DFT-PBEsol predicts that SnGe4Si (Imm2) (at 3 GPa) (remark: without LO-TO splitting) has a highest zone-center phonon of 378 cm-1.
As measured, AlP (phase not stated) has a band gap of 2.45 eV (approximate). B3LYP gives AlP (#36) a computed band gap of 3.22 eV.
DFT (r2SCAN) predicts that CaZn2SiGe (#63) (remark: doubtful: the cell and its end members may not have kept one structure) has an energy of mixing from CaZn2Si2 and CaZn2Ge2 in the I4/mmm structure of 1.343 meV/atom.
r2SCAN+D3(BJ) gives NaSr2LaSe4 (#10) (-1.5% (001) biaxial strain) a mean electronic relative permittivity of 5.154 and a long-wavelength refractive index (mean over directions) of 2.270.
DFT-PBEsol gives LaAlSn2 (P-3m1) a formation energy of -0.42 eV/atom.
BEEF-vdW gives La4Pt2Cu3Ag3 (#42) (remark: doubtful: it relaxed to a cell whose proportions differ from the given one's by over 8%) a formation energy of -0.51 eV/atom.
DFT (r2SCAN) predicts that CaAg4Sb2 (R-3m) has a lowest optical phonon at the zone centre (negative if imaginary) of 45.92 cm⁻¹.
Experimentally, LiNbO3 (R3c) has a band gap of 3.88 eV (UV absorption edge). WC gives ilmenite-type LiNbO3 a computed band gap of 4.07 eV.